Simulation summary

At the GGA-PBE level, Pb2TiSnO6 [Pmm2, No. 25] (-0.5% uniaxial strain along [100]) shows a longest distance from Pb to its first shell of neighbours of 2.880 Å and a mean transverse strain of 0.514 %.
According to BLYP, HfGeO4 [Cmmm] (+3.6% shear strain between [001] and [100]) (remark: without LO-TO splitting) has a top optical phonon of 758 cm⁻¹.
At the PBE+D3(BJ) level, γ-gallium selenide [R3m, No. 160] (-1% biaxial strain in the (0001) plane) (remark: without LO-TO splitting) shows a top optical phonon of 307 cm⁻¹. When unstrained GaSe (γ, R3m) is measured, the highest zone-centre phonon is 307.4 cm⁻¹ (single crystal, 298 K, A1 mode, Raman scattering).
At the PET-OMAD-S+D3(BJ) (machine-learned potential) level, Ga4Te2SeS [Cm, No. 8] shows a lowest optical phonon at the zone centre (negative if imaginary) of 47.55 cm⁻¹.
At the HSE level, a 2D form of Cd2AsBr (remark: doubtful) shows an ionization potential of 5.0 eV.
At the GGA-PBEsol level, Sc2InN3 [P-3m1, No. 164] (at 4.5 GPa) shows a calculated smallest direct gap of 2.074 eV.
At the PBE+D3(BJ) level, W3MoSe6Te2 [Pmm2] (remark: without LO-TO splitting) shows a top optical phonon of 331 cm⁻¹.
According to GGA-PBEsol, Sc3C2F [P-3m1, No. 164] (P3m1 order with 33% unlike pairs) has a volume of 13 Å³ per atom.
At the GGA-PBEsol level, bcc iron [Im-3m, No. 229] (+3% biaxial strain in the (001) plane, other dimensions held) shows a net moment of 2.3 μB per atom. Measurements on unstrained Fe (Im-3m) find a saturation moment per atom of 2.22 μB (magnetization).
At the RPBE level, ZnN2 [I4/mmm, No. 139] shows a volume of 21 Å³ per atom.
At the PET-OMat-S (machine-learned potential) level, TaNb3As2P2 [Cm, No. 8] (-2.4% uniaxial strain along [010], other dimensions held) shows an energy relative to the unstrained cell of 9.315 meV/atom and a uniaxial stress, positive in tension of -7.565 GPa.
According to PET-OMat-S (machine-learned potential), RuNiCu3 [I4mm, No. 107] has an elastic constant C44 of 94.53 GPa, a Poisson's ratio (Hill average) of 0.350, a longitudinal speed of sound in a polycrystal of 5.188 km/s, a transverse speed of sound in a polycrystal of 2.490 km/s and an elastic Debye temperature of 363.5 K.
At the GGA-PBE level, W3MoSi8 [P2/m, No. 10] shows a lattice constant a of 4.553 Å, a lattice constant b of 4.566 Å, a lattice constant c of 7.902 Å, a density of 8.816 g/cm³, a mean distance to the nearest neighbour of 2.611 Å and a β of the conventional cell of 90.22 °.
At the r²SCAN level, Hf2ZrNiSi4 [Pm, No. 6] (+1% uniaxial strain along [010]) shows a lattice constant a of 5.102 Å, a lattice constant b of 3.790 Å, a lattice constant c of 6.832 Å, a density of 7.907 g/cm³, a mean distance to the nearest neighbour of 2.480 Å and a shortest distance from Si to its first shell of neighbours of 2.280 Å.
According to GGA-PBE, D8m pentamolybdenum trisilicide has an energy of formation of -0.3 eV per atom. In the lab, it shows a formation enthalpy of -285 kJ/mol (298 K).
According to GGA-PBEsol, Pb2SSe [R-3m, No. 166] (+1.5% uniaxial strain along [0001]) has a calculated band gap of 0.3 eV. In experiments on unstrained PbS0.5Se0.5 (alloy, Fm-3m), the band gap is 0.33 eV (300 K).